α-quartz silica, at p = 3 GPa by PBEsol (remark: without LO-TO splitting) -> highest optical phonon frequency at Γ 1128 cm^-1 [observed: SiO2 (P3221) at ambient pressure: highest zone-centre phonon 1157 cm⁻¹ (1.5 K, infrared reflectivity fit)]
tetragonal CsMgH<sub>2</sub>F (P4/mmm, no. 123) by HSE06 -> electron band mass 0.39 m0
tetragonal calcium lanthanum gallium nitride (Ca<sub>2</sub>LaGaN) (P4/mmm, no. 123) by PBEsol -> K<sub>0</sub> 60 GPa
cubic Mg-Zn-Cd-In compound Mg<sub>4</sub>Zn<sub>3</sub>CdIn<sub>4</sub> (P-43m, no. 215) by HSE06 -> near-Fermi-level density of states (DOS, window half-width ≈ 0.4 eV) 0.320 states/eV per atom, frequency of the highest optical mode at Γ in the computed cell 210.2 cm^-1, enthalpy of mixing ΔH<sub>mix</sub> from the F-43m end members MgZnIn and MgCdIn 0.692 meV per atom
rhombohedral Ga<sub>5</sub>PAs<sub>3</sub>Sb (R3m, no. 160) by PET-OMat-S+D3(BJ) (machine-learned potential) -> lowest q = 0 optical phonon frequency ν<sub>opt</sub> (minus sign if imaginary) 36.80 cm^-1
trigonal Nb<sub>6</sub>CN<sub>2</sub> (P-31m, no. 162) by MS-PBEl -> mean atomic volume 14 Å^3/atom
rhombohedral lutetium(III) selenide (Lu<sub>2</sub>Se<sub>3</sub>) (R-3c, no. 167) by r²SCAN -> lowest q = 0 optical phonon frequency ν<sub>opt</sub> (minus sign if imaginary) 59.51 cm^-1, mean phonon thermal conductivity κ<sub>ph</sub> at a temperature of 300 K 3.740 W/m-K, in-plane (⊥ c) lattice thermal conductivity at 300 K 3.364 W/m-K, lattice thermal conductivity parallel to c (300 K) 4.490 W/m-K, κ<sub>l</sub>,avg (300 K, no isotope scattering) 3.762 W/m-K
orthorhombic Hf<sub>2</sub>Nb<sub>2</sub>CN (Cmmm, no. 65), in the Hf<sub>2</sub>Zr<sub>2</sub>CN lattice by r²SCAN -> near-Fermi-level density of states (DOS, window half-width ≈ 0.2 eV) 0.524 states/eV per atom, unscreened plasma energy averaged over polarisation directions 3.824 eV, orientationally averaged ρλ figure of merit 14.56 10⁻¹⁶ Ω m²
NaTaO2 (P63/mmc) by mTASK -> electron band mass 1.45 m0
cubic lithium copper titanium sulfide (LiCu<sub>3</sub>TiS<sub>4</sub>) (P-43m, no. 215) by rev-vdW-DF2 -> mean atomic volume 18 Å^3/atom
W4Si7Ge (Imm2) by PBEsol -> near-Fermi-level density of states (DOS, window half-width ≈ 0.4 eV) 0.145 states/eV per atom, isotropic shear modulus μ (Hill approximation) 194.1 GPa, isotropic Young's modulus in the Voigt–Reuss–Hill (VRH) scheme 453.2 GPa, frequency of the highest optical mode at Γ in the computed cell 434.9 cm^-1, enthalpy of mixing ΔH<sub>mix</sub> from the I4/mmm end members WSi<sub>2</sub> and WGe<sub>2</sub> 9.753 meV per atom, isotropic Poisson ratio (VRH) 0.167
cubic manganese silicide (MnSi<sub>4</sub>) (Im-3m, no. 229) by HSE06 (remark: doubtful) -> mean atomic volume 15 Å^3/atom
rhombohedral graphite (C) (R-3m), at 3 GPa by r²SCAN+rVV10 (remark: doubtful: the k-mesh, or the interpolation on it, may be too coarse; without LO-TO splitting) -> highest optical phonon frequency at Γ 1600 cm^-1 [observed: C (diamond, Fd-3m) at ambient pressure: highest zone-centre phonon 1332 cm⁻¹ (single crystal, Raman)]
chalcopyrite zinc silicon phosphide by LDA (remark: doubtful: it includes the strain energy of another functional's geometry) -> E<sub>f</sub> -0.3 eV per atom [observed: formation enthalpy -123.9 kJ/mol, or -0.321 eV/atom]
tetragonal Mg<sub>5</sub>SSe<sub>4</sub> (I4/mmm, no. 139) by vdW-DF-C09 -> mean atomic volume 20 Å^3/atom
Ti2VAu (P42/mmc) by r²SCAN -> E<sub>f</sub> -0.3 eV per atom
D022 TaNi<sub>3</sub> (I4/mmm, no. 139), +2.4% biaxial strain parallel to (100) by EAM (force field) -> strain energy E<sub>s</sub> 8.571 meV per atom, ⟨σ<sub>∥</sub>⟩ (tension positive) 4.451 GPa
LiTiZnGa (Pmmm) by PBEsol -> isotropic Poisson ratio (VRH) 0.264, polycrystalline longitudinal elastic wave velocity v<sub>l</sub> 5.304 km/s, v<sub>t</sub> (polycrystal) 3.002 km/s, elastic-constant Debye temperature T<sub>D</sub> 405.4 K
rhombohedral scandium gallium aluminum nitride (ScGaAl<sub>2</sub>N<sub>4</sub>) (R3m, no. 160), +2.25% biaxial strain parallel to (0001) by HSE06 -> calculated band gap 3.7 eV
tetragonal hafnium zirconium rhodium arsenide (HfZrRh<sub>2</sub>As<sub>2</sub>) (P-4m2, no. 115) by PBEsol+U (remark: without LO-TO splitting) -> highest optical phonon frequency at Γ 238 cm^-1
monoclinic La<sub>3</sub>YLu<sub>2</sub>Sb<sub>3</sub>Bi<sub>3</sub> (Cm, no. 8) by PET-OMAD-S (machine-learned potential) -> frequency of the highest optical mode at Γ in the computed cell 142.4 cm^-1
rhombohedral lead sulfide (Pb<sub>2</sub>S<sub>3</sub>) (R-3m, no. 166) by LDA -> calculated band gap 0.0 eV
rhombohedral Cs<sub>3</sub>AuC<sub>4</sub>N<sub>4</sub> (R3c, no. 161) by HSE06 -> lowest q = 0 optical phonon frequency ν<sub>opt</sub> (minus sign if imaginary) 22.34 cm^-1
rhombohedral lanthanum scandium oxide (LaScO<sub>2</sub>) (R-3m, no. 166) by r²SCAN -> lowest q = 0 optical phonon frequency ν<sub>opt</sub> (minus sign if imaginary) 136.2 cm^-1